HSE06 hybrid DFT gives PbSi3CGe3 (Amm2) (+2.25% biaxial strain in the (010) plane, other dimensions held) (remark: without LO-TO splitting) a top zone-centre optical mode of 613 cm^-1.

r²SCAN+D3(BJ) predicts that CuF3 (C2/m) (-2.4% biaxial strain in the (001) plane, other dimensions held) (remark: without LO-TO splitting) has a top zone-centre optical mode of 533 cm^-1.

DFT (PBEsol) predicts that La2RuLi3 (R-3m, No. 166) (remark: without LO-TO splitting) has a top zone-centre optical mode of 516 cm^-1.

r2SCAN meta-GGA predicts that CuNb2Sb3 (P-4m2, No. 115) (remark: without LO-TO splitting) has a top zone-centre optical mode of 223 cm^-1.

DFT (PBEsol) gives Cs2HgSnS4 (C2) (remark: without LO-TO splitting) a top zone-centre optical mode of 348 cm^-1.

PET-OMat-S (machine-learned potential) gives LaAuSn (P6_3mc, No. 186) (+2% biaxial strain in the (0001) plane) (remark: without LO-TO splitting) a top zone-centre optical mode of 140 cm^-1.

EAM (force field) predicts that MoAl3 (P6_3/mmc, No. 194) (remark: without LO-TO splitting) has a top zone-centre optical mode of 289 cm^-1.

Stillinger-Weber (force field) predicts that wurtzite CdTe (P6_3mc, No. 186) (at 8 GPa) (remark: without LO-TO splitting) has a top zone-centre optical mode of 202 cm^-1. In the lab, CdTe (F-43m) at ambient pressure shows a highest zone-centre phonon of 141 cm⁻¹ (Raman scattering).